A sheet of BiInSe2Te was studied in HSE06@PBE, where its calculated band gap E_g equals 1.34 eV.

CdCl2-type NiCl2 ((0001) biaxial strain, ε = -4.5%) was studied in PBE+D3(BJ), where its calculated band gap E_g equals 0.83 eV. When unstrained NiCl2 (R-3m) is measured, the band gap is 4.7 eV (single crystal, 100 K, photoconductivity).